{"compound": "calcium pyrotantalate (Ca2Ta2O7)", "space_group": "#227", "system": "+1% biaxial strain in the (001) plane", "method": "r2SCAN", "cell volume per atom [Å^3/atom]": 13.1, "lab value": "unstrained Ca2Ta2O7 (Fd-3m): volume = 12.67 Å³/atom (diffraction)"}
{"compound": "TaRhCoPt", "space_group": "Pmmm", "system": "+0.5% uniaxial strain along [001]", "method": "LDA", "cell volume per atom [Å^3/atom]": 13.5}
{"compound": "GePbC2", "space_group": "P3m1", "system": "at 2 GPa", "method": "r2SCAN+rVV10", "cell volume per atom [Å^3/atom]": 14.9}
{"compound": "Mg3Ag2P2Te", "space_group": "#123", "method": "PBEsol", "cell volume per atom [Å^3/atom]": 19.5}
{"compound": "CaY2O4", "space_group": "Fd-3m", "method": "r2SCAN", "cell volume per atom [Å^3/atom]": 15.8}
{"compound": "ytterbium dibromide (YbBr2)", "space_group": "#58", "method": "SOGGA11-X", "cell volume per atom [Å^3/atom]": 32.4, "lab value": "volume = 33.46 Å³/atom (diffraction)"}
{"compound": "In2Tl2Al3P7", "space_group": "R3m", "method": "PBEsol", "cell volume per atom [Å^3/atom]": 23.6}
{"compound": "PdPtNi6", "space_group": "#187", "system": "no spin", "method": "r2SCAN-L", "cell volume per atom [Å^3/atom]": 11.9}
{"compound": "HfV2N", "space_group": "#129", "method": "PET-OMAD-S (machine-learned potential)", "cell volume per atom [Å^3/atom]": 12.5}
{"compound": "MgZnPt6", "space_group": "Fm-3m", "system": "-2.4% biaxial strain in the (111) plane", "method": "HISS", "cell volume per atom [Å^3/atom]": 14.3}
{"compound": "Ca5Au2", "space_group": "#15", "system": "-3.6% uniaxial strain along [010]", "method": "PET-OMAD-S (machine-learned potential)", "cell volume per atom [Å^3/atom]": 30.1, "lab value": "unstrained Ca5Au2 (C2/c): volume = 31.50 Å³/atom (diffraction)"}
{"compound": "MgIn2Ga", "space_group": "#119", "method": "MACE-MPA-0 (machine-learned potential)", "cell volume per atom [Å^3/atom]": 23.3}
{"compound": "KLiSn4Cl10", "space_group": "I422", "method": "PBEsol", "cell volume per atom [Å^3/atom]": 25.2}
{"compound": "Co2Pd2Cu3", "space_group": "#44", "method": "EAM (force field)", "cell volume per atom [Å^3/atom]": 12.6}
{"compound": "NbCu2Co", "space_group": "#123", "method": "PBEsol", "cell volume per atom [Å^3/atom]": 12.6}
{"compound": "LaPtPb2Si", "space_group": "#107", "system": "-1.2% uniaxial strain along [110]", "method": "r2SCAN", "cell volume per atom [Å^3/atom]": 24.7}
{"compound": "LiAlSe2", "space_group": "I-42d", "method": "MACE-MPA-0 (machine-learned potential)", "cell volume per atom [Å^3/atom]": 23.7}
{"compound": "Pb2SnS3", "space_group": "#59", "method": "rMS-RPBEl", "cell volume per atom [Å^3/atom]": 27.2}
{"compound": "RuPd5", "space_group": "C2/m", "system": "+0.8% uniaxial strain along [100]", "method": "MACE-MPA-0 (machine-learned potential)", "cell volume per atom [Å^3/atom]": 15.1}
{"compound": "CrHg3", "space_group": "I4/mmm", "method": "LDA", "remark": "not the ground state", "cell volume per atom [Å^3/atom]": 19.1}
{"compound": "strontium boride (SrB6)", "space_group": "#221", "method": "r2SCAN", "cell volume per atom [Å^3/atom]": 10.5}
{"compound": "Ru2CuAl6", "space_group": "#12", "system": "at 2.5 GPa", "method": "PBEsol", "cell volume per atom [Å^3/atom]": 13.6}
{"compound": "AlB4N5", "space_group": "I-4", "system": "+3% uniaxial strain along [001]", "method": "GFN1-xTB (tight binding)", "cell volume per atom [Å^3/atom]": 7.0}
{"compound": "PdCuAuIn", "space_group": "Pmmm", "method": "vdW-DF-cx", "cell volume per atom [Å^3/atom]": 16.1}
{"compound": "AgCrTe2", "space_group": "R-3m", "method": "PET-OMat-S (machine-learned potential)", "cell volume per atom [Å^3/atom]": 29.0}
{"compound": "Ni3Co", "space_group": "#194", "system": "-1.2% biaxial strain in the (0001) plane", "method": "PBEsol", "cell volume per atom [Å^3/atom]": 10.2}
{"compound": "B2 RhIn", "system": "+1% uniaxial strain along [111]", "method": "MS-B86bl", "cell volume per atom [Å^3/atom]": 16.5, "lab value": "unstrained RhIn (Pm-3m): volume = 16.32 Å³/atom (diffraction)"}
{"compound": "In3Ga3PAs5", "space_group": "R3", "system": "-1% uniaxial strain along [0001]", "method": "r2SCAN", "cell volume per atom [Å^3/atom]": 25.0}
{"compound": "CaLaMg", "space_group": "I4mm", "method": "r2SCAN", "cell volume per atom [Å^3/atom]": 34.5}
{"compound": "InBiV2O8", "space_group": "#82", "method": "GAM", "cell volume per atom [Å^3/atom]": 12.5}
{"compound": "YZn3Al2", "space_group": "#65", "method": "BEEF-vdW", "cell volume per atom [Å^3/atom]": 18.0}
{"compound": "PtIrNi", "space_group": "#156", "method": "SevenNet-0 (machine-learned potential)", "cell volume per atom [Å^3/atom]": 13.9}